First-principles data

compound	space group	case	method	calculated energy gap [eV]	measured
Hf4SnS9Se	P3m1	at 2 GPa	rev-vdW-DF2	0.31	-
CrPt2In	P4/mmm	-	SCAN	0.00	-
Bi₂TeO₆	Cmce	-	N12-SX	2.96	-
Sc₄CoAu₂Ga	R3̄m	-	HSE	0.00	-
C10H15N3S8	P1	-	rVV10	1.41	-
C₈H₂₀AsLiO₄	C2/c	at 3 GPa	GW (G0W0 from r2SCAN)	2.07	-
C5H5NSe3	P-1	-	HSE06+D3(BJ)	1.39	-
cubic Hf₃N₄	-	+2.4% uniaxial strain along [111]	GLLB-SC	2.30	unstrained Hf3N4 (I-43d): band gap = 2.05 eV (soft X-ray absorption and emission spectroscopy)